Simulation summary

Q: What does GGA-PBEsol give for a (112̄0)-oriented film of PdCo (about 8 Å thick, with Pt for the outermost Pd)?
A: The work function is 5.09 eV.

Q: What does PBE0 give for the point defect S_{I} (next to 2 Cd) in ordered Cd₀.₅Hg₀.₅I₂ (P4̄m2) (1 in 16) (remark: doubtful)?
A: The calculated largest energy gap near the Fermi level is 1.491 eV.

Task: estimate the LDA result for a (110)-oriented zinc blende GaSb surface (F4̄3m) (8.6 Å film).
Answer: EA 4.08 eV
Experimentally, it has an electron affinity of 4.06 eV (single crystal, (110) face, photoelectric threshold minus gap).

Q: What does PET-MAD-S 1.6 (machine-learned potential) give for wurtzite ZnS (P6₃mc)?
A: The cell volume per atom is 19.6 A^3/atom.
As measured, it has a volume of 19.81 Å³/atom (diffraction).

Task: estimate the GGA-PBE result for ordered Hf₀.₅Ti₀.₅Si (Pmn2₁).
Answer: ΔH_f -0.79 eV/atom

Task: estimate the HSE06@PBE result for the (110) surface of LiGaO2 (P4/mmm) (6.4 Å film).
Answer: E_vac − E_VBM 6.95 eV

Q: What does vdW-DF give for the (100) surface of Pt2GeSi (Pmma) (9.8 Å film) (remark: doubtful)?
A: The work function is 4.76 eV.

Q: What does LDA give for a (112̄0)-oriented CrCuS₂ surface (R3m) (3.5 Å film)?
A: The net spin moment is 0.75 μB per atom.

Q: What does GGA-PBEsol give for Bi₂Li₉Sb (Immm)?
A: The cell volume per atom is 17.9 A^3/atom.

Q: What does LDA give for the (010) surface of CoPtAl2 (Pmc21) (20.6 Å film)?
A: The electronic density of states near the Fermi level (within about 0.2 eV) is 0.674 states/eV per atom.

Q: What does GGA-PBE give for PbTiSrBaO₆ (Pmm2)?
A: The one-third of the trace of the high-frequency dielectric tensor is 5.559 and the orientationally averaged refractive index in the long-wavelength limit is 2.358.

Q: What does WC give for a (110)-oriented 3C-AlN surface (9.3 Å film) (remark: doubtful: it includes the strain energy of another functional's geometry)?
A: The surface energy σ is 2.43 J m⁻².

Task: estimate the GGA-PBE result for Sn₂GeSiO₈ (P1̄) (remark: doubtful: it includes the strain energy of another functional's geometry).
Answer: ΔH_f -1.79 eV/atom

Q: What does PBE+D2 give for a sheet of O1-NiO2 (P-3m1) (1 layer)?
A: The cleavage energy is 0.35 J m⁻².

Task: estimate the AM05 result for a (001)-oriented tetragonal WSi₂ surface (15.6 Å film).
Answer: electronic density of states near the Fermi level (within about 0.2 eV) 0.362 states/eV per atom

Task: estimate the MACE-MPA-0 (machine-learned potential) result for Fe2ScIn3S8 (R-3m).
Answer: cell volume per atom 21.5 A^3/atom

Q: What does WC give for a (110)-oriented ZnMn surface (Pm3̄m) (12.7 Å film) (remark: not the ground state; doubtful: it includes the strain energy of another functional's geometry)?
A: The surface energy σ is 1.84 J m⁻².

Q: What does LDA give for WC-type MoN?
A: The calculated energy band gap is 0.00 eV.
In experiments on MoN (P63mc), the band gap is 0 eV (a metal, no gap).

Task: estimate the PET-OMat-S (machine-learned potential) result for GeSi4C (Imm2).
Answer: softest optical mode frequency at q = 0 (negative if unstable) 119.2 1/cm

Q: What does AM05 give for BiAl₂W₂Sb (Amm2)?
A: The electronic density of states near the Fermi level (within about 0.4 eV) is 0.264 states/eV per atom.

Q: What does GGA-PBE give for a (100)-oriented Zn₂CdS₃ surface (I4̄m2) (5.9 Å film)?
A: The average nearest-neighbor distance ⟨d_NN⟩ is 2.353 Å, the geometric slab thickness excluding atomic radii is 4.313 Å and the separation of the closest pair of atoms is 2.294 Å.

Q: What does GGA-PBE give for a (112̄0)-oriented Sn₂AsI surface (R3̄m) (8.5 Å film)?
A: The work function is 4.18 eV.

Q: What does LDA give for the point defect Sb_{Sn} in ordered Sn₀.₅Si₀.₅O₂ (Cmmm) (1 in 4)?
A: The cell length a is 6.274 Å, the lattice parameter b is 6.413 Å, the cell parameter along the c axis is 2.948 Å, the average nearest-neighbor distance at the 6-coordinate dopant site is 2.071 Å and the lattice volume change on a per-atom basis is 1.838 %.

Task: estimate the GGA-PBE result for a (112̄0)-oriented Al₂Ga₂InAs₅ surface (R3m) (8.2 Å film).
Answer: EA 3.97 eV